{"compound": "tetragonal Sr2Ca2SbBiO", "space_group": "I4mm, no. 107", "system": "(100) slab, 11.9 Å thick", "method": "r2SCAN+rVV10", "specific surface energy [J/m2]": 1.1}
{"compound": "trigonal Al4In2As3Sb3", "space_group": "P3m1, no. 156", "system": "neutral Sb-on-In antisite defect (next to 4 As), 48-atom cell, μi = μi(pure element)", "method": "r²SCAN", "remark": "doubtful: it includes the strain energy of another functional's geometry", "defect formation energy [eV]": 2.3}
{"compound": "Zn3S2Se", "space_group": "P31m", "system": "(10-10) surface, 5.8 Å film", "method": "HSE", "calculated energy gap [eV]": 3.7}
{"compound": "tetragonal ordered CoIn0.2Al0.8", "space_group": "P4/mmm, no. 123", "system": "(101) slab, 11.1 Å thick", "method": "GGA-PBEsol", "magnetic moment per atom [μB/atom]": 0.2}
{"compound": "monoclinic CdK2SbH", "space_group": "P21/m, no. 11", "system": "(100) slab, 21.2 Å thick", "method": "r²SCAN", "ionization potential [eV]": 2.0}
{"compound": "monoclinic ThCaI6", "space_group": "C2/m, no. 12", "system": "nanosheet, 2-layer-thick film", "method": "r2SCAN+D3(BJ)", "average nearest-neighbor distance [angstrom]": 3.074, "z_max − z_min of the atomic positions [angstrom]": 10.84, "mean layer spacing [angstrom]": 6.510}
{"compound": "Ag2Te3Mo3O16", "space_group": "C2", "system": "neutral Te interstitial, 24-atom cell", "method": "r2SCANh", "remark": "doubtful: differences from other cells or methods may come from unequal k-meshes, smearings or other settings", "highest spin moment of any atom [μB]": 1.058}
{"compound": "α-FeSi2", "system": "Si-site Ge, 1 out of 16", "method": "MACE-MPA-0 (machine-learned potential)", "substitution energy E_sub [eV]": 0.6}
{"compound": "CoPt2Cu", "space_group": "R-3m", "method": "PET-OMat-S (machine-learned potential)", "formation energy per atom [eV/atom]": -0.1}
{"compound": "CmPd3", "system": "(111)-cut slab, roughly 7 angstroms thick", "method": "DFT-LDA", "remark": "not the ground state", "magnetic moment per atom [μB/atom]": 1.8}
{"compound": "monoclinic Pt8Co3Fe5", "space_group": "Pm, no. 6", "method": "HSE", "N(E) within ~0.4 eV of EF [states/eV per atom]": 0.292, "spin polarisation in the vicinity of the Fermi level [%]": -32.11, "highest spin moment of any atom [μB]": 3.645}
{"compound": "monoclinic Al6ScZrHf2", "space_group": "C2, no. 5", "method": "GGA-PBEsol", "mean atomic volume [A^3/atom]": 18}
{"compound": "orthorhombic Ir2Si", "space_group": "Pnma, no. 62", "system": "Si-site Mn, 1 out of 8", "method": "GGA-PBEsol", "N(E) within ~0.4 eV of EF [states/eV per atom]": 0.538, "spin polarisation in the vicinity of the Fermi level [%]": 10.80, "cell spin magnetic moment [μB]": 2.836, "highest spin moment of any atom [μB]": 2.679}
{"compound": "β-TiAl2O5", "space_group": "Cmcm, no. 63", "system": "O-site C (next to 3 Al and 1 Ti), 1 out of 30", "method": "GGA-PBEsol", "cell spin magnetic moment [μB]": 2, "highest spin moment of any atom [μB]": 0.956}
{"compound": "Rh", "system": "Zr at a substitutional site, 1 out of 27", "method": "HSE", "remark": "doubtful: it includes the strain energy of another functional's geometry", "substitution energy E_sub [eV]": -3.0}
{"compound": "triclinic Sn3Co2Y3", "space_group": "P-1, no. 2", "system": "Sn-site Pb (3-fold site), 1 out of 12", "method": "HSE", "N(E) within ~0.4 eV of EF [states/eV per atom]": 0.434}
{"compound": "tetragonal NbZr4N4", "space_group": "I4/m, no. 87", "system": "(100) slab, 10.6 Å thick", "method": "GGA-PBEsol", "specific surface energy [J/m2]": 2.3}
{"compound": "La2TaN3O", "space_group": "Immm", "system": "(100) surface, 7.9 Å film", "method": "r2SCAN+rVV10", "EA [eV]": 1.7}
{"compound": "YPd7Si2", "space_group": "I4/mmm", "system": "neutral O interstitial, 30-atom cell", "method": "SCAN+rVV10", "N(E) within ~0.4 eV of EF [states/eV per atom]": 0.273}
{"compound": "tetragonal NiVBaAs2", "space_group": "I-4m2, no. 119", "method": "SOGGA", "magnetic moment per atom [μB/atom]": 0.2}
{"compound": "orthorhombic Al2NiLu", "space_group": "Cmcm, no. 63", "system": "(001) slab, 13.5 Å thick", "method": "r2SCAN-L", "N(E) within ~0.2 eV of EF [states/eV per atom]": 0.530}
{"compound": "Fe2CoNi", "space_group": "Cm", "system": "neutral Fe vacancy (next to 9 Fe and 3 Ni), 36-atom cell", "method": "r2SCAN+rVV10", "N(E) within ~0.4 eV of EF [states/eV per atom]": 0.893, "spin polarisation in the vicinity of the Fermi level [%]": -68.07, "cell spin magnetic moment [μB]": 70.61, "highest spin moment of any atom [μB]": 2.928}
{"compound": "monoclinic Al3B2As5", "space_group": "Cm, no. 8", "method": "HSE", "calculated widest band gap in the vicinity of the Fermi level [eV]": 1.383, "calculated HOMO-LUMO energy gap ΔEHL [eV]": 1.383}
{"compound": "TaNb2C2", "space_group": "R-3m", "system": "(11-20) surface, 7.8 Å film", "method": "PET-OMat-S (machine-learned potential)", "specific surface energy [J/m2]": 3.0}
{"compound": "Ag4Cu5", "space_group": "Cm", "system": "Pd substituting for Cu (site 2 of 5), 1 in 20", "method": "r2SCAN+rVV10", "N(E) within ~0.4 eV of EF [states/eV per atom]": 0.287}
{"compound": "monoclinic TiLu2SiO7", "space_group": "Cm, no. 8", "method": "DD-RSH-CAM", "calculated widest band gap in the vicinity of the Fermi level [eV]": 8.037, "calculated HOMO-LUMO energy gap ΔEHL [eV]": 8.037}
{"compound": "orthorhombic ZnBeTe2", "space_group": "Pmc21, no. 26", "system": "neutral Zn-on-Te antisite defect (site 1 of 2), simulation box of 32 atoms", "method": "r²SCAN", "remark": "doubtful", "calculated widest band gap in the vicinity of the Fermi level [eV]": 0.746}
{"compound": "orthorhombic KRbS", "space_group": "Pnma, no. 62", "system": "(110) slab, 10.6 Å thick", "method": "N12-SX", "EA [eV]": 1.0}
{"compound": "tetragonal Al2GaN3", "space_group": "I-4m2, no. 119", "method": "r2SCAN+D3(BJ)", "calculated energy gap [eV]": 3.8, "lab value": "Al2GaN3 (alloy, P63mc): band gap 4.87 eV (film, optical transmittance and reflectance)"}
{"compound": "tetragonal AgCo2Zr3", "space_group": "P4/mmm, no. 123", "method": "HSE", "calculated energy gap [eV]": 0.0}
{"compound": "Sn2GeSi5", "space_group": "Cmm2", "system": "neutral Sn-on-Ge antisite, 32-atom cell, from the pure elements", "method": "DFT-LDA", "remark": "doubtful: it includes the strain energy of another functional's geometry", "defect formation energy [eV]": 0.2}
{"compound": "orthorhombic MgRb2ClBr3", "space_group": "Immm, no. 71", "method": "GGA-PBEsol", "modulus of rigidity (Hill average) [GPa]": 8.95, "Hill-averaged Young's modulus [GPa]": 23.32, "Voigt-Reuss-Hill Poisson ratio ν_VRH": 0.303, "vL (polycrystal) [km/s]": 3.003, "shear sound speed (polycrystalline) [km/s]": 1.596}